Formula, Space group, System, Method, Remark, Result, measured
tetragonal RbAgBr2, "P4/nmm, #129", -, DFT (PBEsol), -, "computed direct gap E_g,dir 2.096 eV", -
ZrMoNiSi3, Amm2, -, DFT (PBEsol), without LO-TO splitting, highest phonon wavenumber at q = 0 (without LO–TO splitting) 389 cm-1, -
hexagonal Mg2PdAl, "P6_3/mmc, #194", -, r2SCAN+SOC, -, density of electronic states g(E) within roughly 0.2 eV on either side of the Fermi level 0.301 states/eV per atom, -
tetragonal Y3Ru2Au, "P4/mmm, #123", -, HSE06 hybrid DFT, -, cell volume per atom 20.6 Å³/atom, -
tetragonal RbLiCdSe2, "I-4m2, #119", lattice parameters set to RbLiCdS2 values, DFT (PBEsol), -, lowest optical phonon frequency at Γ (imaginary shown as negative) 72.93 cm-1, -
ZnTa2S6, P42/mnm, -, DFT (PBEsol), -, lowest optical phonon frequency at Γ (imaginary shown as negative) 10.63 cm-1, -
cubic Cu7Si, "Fm-3m, #225", uniaxial [110] strain of -1%, r2SCAN meta-GGA, -, computed band gap 0.00 eV, -
ScTaO4, C2/c, -, M08-SO, -, computed band gap 8.71 eV, -
rhombohedral Mg2Sn3S3Se2, "R-3m, #166", -, BLYP, -, computed band gap 0.61 eV, -
Nb3In, P4/mmm, -, vdW-DF3-opt1, -, cell volume per atom 18.5 Å³/atom, Nb3In (Pm-3n): volume 18.64 Å³/atom (diffraction)
tetragonal ordered MgSi0.5Ge0.5Bi2, "I-4, #82", -, DFT (PBEsol), -, elastic modulus C44 17.24 GPa; polycrystalline Poisson's ratio ν (Hill average) 0.349; longitudinal acoustic velocity (polycrystalline average) 2.975 km s⁻¹; isotropic aggregate V_S 1.433 km s⁻¹; Debye temperature derived from elastic moduli 148.9 K, -
tetragonal Ta3Ru, "P4/mmm, #123", -, r2SCAN meta-GGA, -, cell volume per atom 16.9 Å³/atom, -
α-AgGaO2, -, -, r2SCAN+D3(BJ), -, ω_max(Γ) of the simulation cell 679.9 cm-1, -
tetragonal Hf2MoPd, "P4/mmm, #123", -, TM, -, cell volume per atom 17.8 Å³/atom, -
hexagonal LaIr3Pt2, "P6/mmm, #191", lattice parameters set to LaIr3Ni2 values, MS-PBEl, -, density of electronic states g(E) within roughly 0.2 eV on either side of the Fermi level 0.680 states/eV per atom, -
VMn3Ga2C2, P3m1, -, HSE06 hybrid DFT, -, computed band gap 0.00 eV, -
monoclinic ordered Zn1.5Cd0.5OS, "C2, #5", (001)-plane biaxial strain: +1%, HSE03, -, computed band gap 1.89 eV, -
tetragonal BeO, "P4_2/mnm, #136", uniaxial [110] strain of +1%, Tersoff (force field), -, lowest optical phonon frequency at Γ (imaginary shown as negative) 210.4 cm-1, -
orthorhombic ordered Ba0.5Ca0.5Ag2Si2, "Cmmm, #65", -, DFT (PBEsol), -, bulk modulus B_0 83 GPa, -
tetragonal ScZrGa, "I4mm, #107", -, r2SCAN meta-GGA, -, elastic modulus C13 81.79 GPa; elastic modulus C33 110.3 GPa; elastic modulus C44 88.68 GPa; polycrystalline Poisson's ratio ν (Hill average) 0.296; longitudinal acoustic velocity (polycrystalline average) 5.169 km s⁻¹; isotropic aggregate V_S 2.783 km s⁻¹, -
monoclinic ordered InAs0.25P0.75, "Cm, #8", -, DFT-LDA, doubtful: it includes the strain energy of another functional's geometry, formation energy -0.20 eV per atom, -
triclinic CsLiTeBrCl5, "P1, #1", -, LAK, doubtful: it includes the strain energy of another functional's geometry, CsLiTeCl6–CsLiTeBr6 mixing energy (P312 endmembers as reference) -3.186 meV/atom, -
monoclinic ordered SnS1.5Te0.5, "Pm, #6", -, rev-vdW-DF2, -, density of electronic states g(E) within roughly 0.2 eV on either side of the Fermi level 0.222 states/eV per atom, -
monoclinic Mg2S3O, "P2_1, #4", -, DFT-LDA, -, electron effective mass 1.17 m_0, -
CaNi, P63/mmc, -, DFT (PBEsol), doubtful, lowest optical phonon frequency at Γ (imaginary shown as negative) 49.22 cm-1, -
monoclinic ordered LaSe0.75S0.25At, "Cm, #8", -, rVV10, without LO-TO splitting, highest phonon wavenumber at q = 0 (without LO–TO splitting) 232 cm-1, -
rhombohedral ordered SnS0.2Se0.4Te0.4, "R3m, #160", -, HSE06 hybrid DFT, doubtful, hole effective mass m_h* harmonically averaged over directions 1.192 m_0, -
hexagonal ZrNbAlC, "P6_3mc, #186", -, r2SCAN meta-GGA, -, basal-plane ρ_e-ph at room temperature 20.87 micro-ohm cm; c-axis resistivity due to electron-phonon scattering at room temperature 24.00 micro-ohm cm; EPC constant λ 0.273; mean free path l_e of conduction electrons at room temperature 9.856 nm, -
cubic CaYCuZn, "F-43m, #216", -, SG4, -, computed band gap 0.00 eV, -
monoclinic ordered In0.5Ga0.25Al0.25Se, "C2, #5", (001)-plane biaxial strain: +3%, r2SCAN meta-GGA, -, a-axis length 10.20 Å; unit-cell parameter b 8.923 Å; lattice parameter c 7.151 Å; density ρ 4.678 g/cm3; mean nearest-neighbor separation 2.594 Å; minimum first-shell distance around Ga 2.421 Å, -
rhombohedral SrCdS2O8, "R-3, #148", -, DFT (PBEsol), -, "lowest optical phonon frequency at Γ (imaginary shown as negative) 69.81 cm-1; relative permittivity ε_r (electronic contribution, averaged over directions) 3.026; zero-frequency electronic refractive index (directional average) 1.740; extraordinary minus ordinary refractive index -0.014", -
orthorhombic Tl3VO4, "Imm2, #44", uniaxial [100] strain of +1.5%, DFT (PBEsol), -, cell volume per atom 19.2 Å³/atom, -